Simulation summary

At the HSE level, BaAg2S2 [I4/mmm] shows a calculated E_gap of 1.87 eV.
According to r2SCAN+rVV10, orthorhombic PbCsBr3 has an average volume per atom of 38.8 Å³ per atom. In the lab, it shows a volume of 39.83 Å³/atom (diffraction).
According to r²SCAN, Li7Rh7B4 [Cmmm] has a heat of formation of -0.44 eV atom⁻¹.
At the r2SCAN+rVV10 level, the Li-Mg-Cd-Bi compound Li2MgCdBi2 [No. 115] shows a heat of formation of -0.42 eV atom⁻¹.
According to GGA-PBE, LaCa4SbAs2 [No. 140] has an average volume per atom of 29.3 Å³ per atom.
According to r²SCAN, Na2CaO2 (sodium calcium oxide) [No. 164] has an average volume per atom of 13.6 Å³ per atom.
According to GGA-PBE, Eu2SiS4 [No. 70] has a heat of formation of -1.51 eV atom⁻¹.
At the GGA-PBE level, the Ce-Pt-Al compound CePt2Al2 [No. 129] shows a heat of formation of -1.06 eV atom⁻¹.